Simulation summary

* Ag₂CdSiTe₄ (I-42m, No. 121): r²SCAN V/N 31.6 Å^3/atom
* AgMg₂AlS₄ (I-42m, No. 121): r²SCAN incompressibility 64 GPa
* NbNi₁₂Sb₃ (P4/mmm, No. 123): r²SCAN incompressibility 191 GPa
* ZrGe2O6 (P-31m): r²SCAN magnetization M 0.00 μB per atom
* orthorhombic YTiO₃: r²SCAN incompressibility 194 GPa [observed: bulk modulus = 163 GPa (GdFeO3-type perovskite, isothermal, from high-pressure compression)]
* Cs3SbS3 (P213), (201) surface: r²SCAN+rVV10 (remark: perhaps lowered by a distortion) specific surface energy 0.29 J m-2
* cobalt dihydroxide (C2/m, No. 12): r²SCAN+U+rVV10 magnetization M 0.00 μB per atom
* lead hexafluorozirconate (Cmme, No. 67), (201) facet: r²SCAN specific surface energy 0.39 J m-2
* Rb₂Au₅In₃ (Ibam, No. 72), (100) facet: r²SCAN work function φ 2.15 eV
* AgHgSbSe2 (P21/m), (110) surface: r²SCAN+rVV10 (remark: perhaps lowered by a distortion) specific surface energy 0.23 J m-2
* norrishite (K₀.₅Li₀.₅MnSi₂O₆): r²SCAN+U V/N 11.8 Å^3/atom [observed: volume = 11.74 Å³/atom (diffraction)]
* K-struvite (KMgPO₄·6H₂O): HSE06 theoretical band gap 6.62 eV
* orthorhombic CaVO3 (Pnma): HSE06 theoretical band gap 1.67 eV
* MgZn2Te3 (Cc): G0W0 with the Wannier-Mott model (from r²SCAN) (remark: with the binding by the Wannier-Mott model) theoretical optical band gap (G0W0-BSE) 2.86 eV
* SnAs₂S₆ (R3, No. 146): r²SCAN+rVV10 E_f -0.14 eV atom⁻¹
* Mn2Co21B6 (Fm-3m): r²SCAN highest magnetic moment on any atom 3.46 μB, volume magnetization μ_0M 1.496 T, abs(P(E_F)) 49 %, energy of the lowest non-ferromagnetic order relative to the ferromagnetic state 22 meV per magnetic atom
* PrRhGe3 (I4mm): r²SCAN density ρ 7.83 g cm⁻³, energy relative to competing phases -20 meV/atom, N(E_F) 0.29 per eV per atom
* Ag3PS4 (Cm), no spin: HSE06 theoretical band gap 2.26 eV [observed: Ag3PS4 (Pmn21): band gap = 2.43 eV (powder, diffuse reflectance)]
* Hg₂PI (Pnma, No. 62): HSE06+D3 theoretical lowest direct bandgap 2.22 eV, density ρ 7.50 g cm⁻³, energy relative to competing phases 26 meV/atom
* AgCd₂AlSe₄ (I-42m, No. 121): r²SCAN G-modulus 17 GPa, modulus of elasticity 45 GPa
* TiPdGe (P-62m, No. 189): r²SCAN density ρ 8.08 g cm⁻³, energy relative to competing phases 30 meV/atom, E_coh 4.93 eV atom⁻¹, N(E_F) 0.36 per eV per atom
* monoclinic zinc diarsenide: a photovoltaic cell's simulation (drift-diffusion, with HSE06's gap and AMSET on r²SCAN's bands) power conversion efficiency under 450 nm laser illumination 16.11 %, fill factor under 450 nm laser illumination 76 %, short-circuit current per unit incident power under 450 nm laser illumination 360 mA/W, V_oc under 450 nm laser irradiation 0.59 V
* MgAl₂GeN₄ (I-42m, No. 121): QSGW with the vertex quasiparticle band gap from QSGW including vertex corrections 5.92 eV, minimum vertical gap E_g,dir at the vertex-corrected QSGW level 5.92 eV
* CoAl₃O₆ (R3, No. 146): r²SCAN+U V/N 8.5 Å^3/atom